Calculated properties

As measured, TeO3 (R-3c) at ambient pressure has a = 4.901, c = 13.03 Å (powder X-ray diffraction) and a density of 5.08 g/cm³ (288 to 298 K). Within r2SCAN meta-GGA, rhombohedral tellurium trioxide [#167] (4 GPa) is found to have a lattice constant a of 4.856 Å, a unit-cell parameter c of 13.04 Å, a crystallographic density D_x of 6.574 g cm⁻³, a mean NN distance of 1.906 Å, a minimum first-shell coordination distance d_min of Te of 1.906 Å and a longest Te–X distance (X = first-shell neighbor) of 1.906 Å.

Ba5Ta4O15 [P-3m1] (-1.6% uniaxial strain along [1-100]) was studied in r2SCAN meta-GGA (remark: without LO-TO splitting), where its ω_max(Γ) equals 869 1/cm.

Within r2SCAN meta-GGA, trigonal As1 In6 N1 P4 [#156] is found to have a lattice constant a of 4.098 Å, a unit-cell parameter c of 20.15 Å, a crystallographic density D_x of 5.110 g cm⁻³, a mean NN distance of 2.468 Å, a minimum first-shell coordination distance d_min of In of 2.173 Å and a longest In–X distance (X = first-shell neighbor) of 2.640 Å.

Within DFT (PBEsol), orthorhombic Pb1 Rh2 Sn3 [#42] (12 GPa) is found to have an average DOS within approximately ±0.2 eV of the Fermi level of 0.365 states/eV per atom.

orthorhombic Eu2 Pd3 [#71] was studied in r2SCAN meta-GGA, where its longitudinal acoustic velocity (polycrystalline average) equals 3.450 km s⁻¹, its isotropic aggregate V_S equals 1.627 km s⁻¹ and its elastic-constant Debye temperature T_D equals 194.2 K.

monoclinic Ag2 As1 Bi1 O6 [#5] was studied in HISS, where its mean atomic volume equals 13.6 Å^3/atom.

Within DFT (PBEsol), trigonal Ga2 N1 P1 [#156] (constrained to the Ga₂NAs lattice) (remark: without LO-TO splitting) is found to have an ω_max(Γ) of 574 1/cm.

rhombohedral Sb2 Se1 Zn1 [#160] was studied in rVV10 (remark: without LO-TO splitting), where its ω_max(Γ) equals 198 1/cm.

Within DFT-LDA, tetragonal CHN [I4mm] (at 1.5 GPa) is found to have a mean atomic volume of 9.7 Å^3/atom.

Within SevenNet-0+D3(BJ) (machine-learned potential), rhombohedral Au3 Bi1 H3 La3 P1 Sb1 [#146] is found to have a G_H of 14.90 GPa, a VRH Young's modulus of 41.73 GPa, a C11 of 87.45 GPa, a C12 of 54.12 GPa, a C13 of 64.25 GPa and a C33 of 90.56 GPa.

As measured, Ca2GeO4 (cunyite, Pnma) has a thermal conductivity of 0.03 W/(cm K) (298 K, Cr4+-doped laser crystal). orthorhombic calcium orthogermanate [#70] was studied in DFT (PBEsol), where its lowest optical phonon frequency at Γ (imaginary shown as negative) equals 96.92 1/cm, its orientationally averaged electronic relative permittivity ε_r,∞ equals 3.369, its direction-averaged lattice contribution to the thermal conductivity at room temperature equals 6.756 W/(m K), its mean phonon thermal conductivity κ_ph at room temperature, excluding phonon-isotope scattering equals 6.814 W/(m K) and its long-wavelength refractive index n_∞ averaged over polarisation directions equals 1.835.

hexagonal Fe1 Pb1 [#191] was studied in DFT (PBEsol), where its net spin moment equals 1.12 μ_B/atom.

tetragonal K1 Se4 Ta1 Tl2 [#121] was studied in N12, where its orientationally averaged electronic relative permittivity ε_r,∞ equals 6.248, its long-wavelength refractive index n_∞ averaged over polarisation directions equals 2.500 and its refractive index difference n_e − n_o equals -0.346.

Within SevenNet-0 (machine-learned potential), cubic Ni7 Ru1 [#225] is found to have a G_H of 76.71 GPa, a VRH Young's modulus of 208.5 GPa, a C11 of 303.6 GPa, a C12 of 218.2 GPa, a C44 of 113.5 GPa and a Voigt-Reuss-Hill Poisson ratio ν_VRH of 0.359.

BaGa2O4 [C2] was studied in HSE06 hybrid DFT, where its orientationally averaged effective hole mass (harmonic average) equals 1.416 m_0, its G_H equals 35.57 GPa, its VRH Young's modulus equals 91.92 GPa, its max. Γ phonon freq. (computed cell) equals 798.5 1/cm, its Voigt-Reuss-Hill Poisson ratio ν_VRH equals 0.292 and its longitudinal acoustic velocity (polycrystalline average) equals 4.880 km s⁻¹.

Within MACE-MPA-0 (machine-learned potential), tetragonal Ga1 Hf1 Ir2 [#139] is found to have a mean atomic volume of 15.7 Å^3/atom.

AlIn2B2As5 [Cm] was studied in HSE06 hybrid DFT, where its ΔE_f equals -0.10 eV/atom.

rhombohedral Cd1 In4 O8 Zn1 [#160] (ε_biax = -0.8% in the (0001) plane) was studied in MACE-MPA-0 (machine-learned potential), where its mean atomic volume equals 13.7 Å^3/atom.

tetragonal ordered YAs₀.₂Sb₀.₈ [#139] was studied in r2SCAN meta-GGA (remark: doubtful: it includes the strain energy of another functional's geometry), where its ΔE_f equals -1.46 eV/atom.

Within PET-OMAD-S (machine-learned potential), orthorhombic Ca3 Cu2 [#71] is found to have a lowest optical phonon frequency at Γ (imaginary shown as negative) of 73.84 1/cm.

orthorhombic As1 Ca1 Mg1 Sb1 Sr1 [#36] was studied in PET-OMat-S (machine-learned potential), where its ΔE_f equals -1.00 eV/atom.

Ni3In2Se2 [R-3m] (at 4 GPa) was studied in DFT (PBEsol), where its average DOS within approximately ±0.2 eV of the Fermi level equals 0.505 states/eV per atom.

tetragonal Au1 Bi1 O1 Se1 [#129] was studied in MACE-MPA-0+D3(BJ) (machine-learned potential), where its lowest optical phonon frequency at Γ (imaginary shown as negative) equals -45.16 1/cm.

tetragonal Ag2 Al1 In1 Pd2 Zr2 [#115] was studied in DFT (PBEsol) (remark: without LO-TO splitting), where its ω_max(Γ) equals 246 1/cm.

As measured, MgZn2O3 (alloy, P63mc) has a band gap of 3.99 eV (film, optical transmission). MgZn2O3 [Imm2] was studied in DD-r²SCANH, where its calculated E_g equals 4.14 eV.

rhombohedral titanium dichloride [#160] was studied in optB88-vdW, where its lowest optical phonon frequency at Γ (imaginary shown as negative) equals 194.2 1/cm.

vacancy-ordered double perovskite cesium tellurium bromide [#225] was studied in DFT (PBEsol) (remark: without LO-TO splitting), where its ω_max(Γ) equals 193 1/cm.

Within SevenNet-0 (machine-learned potential), monoclinic B1 Pd2 [#12] (constrained to the Ni₂B lattice) is found to have a lowest optical phonon frequency at Γ (imaginary shown as negative) of 131.4 1/cm.

orthorhombic Ga1 Ni2 Sc2 [#71] (constrained to the Sc₂Ni₂Si lattice) was studied in r2SCAN meta-GGA (remark: doubtful: the average over energy may be far from the value at the Fermi level itself, and can even change the other way), where its average DOS within approximately ±0.2 eV of the Fermi level equals 0.701 states/eV per atom.

Within rVV10, trigonal Mo3 S3 Se2 Te1 [#156] (remark: without LO-TO splitting) is found to have an ω_max(Γ) of 363 1/cm.

Within rVV10, monoclinic Ca1 Ge3 S4 [#6] is found to have a mean atomic volume of 22.5 Å^3/atom.

rhombohedral lutetium(III) selenide [#167] was studied in r²SCAN+SOC, where its ΔE_f equals -2.07 eV/atom.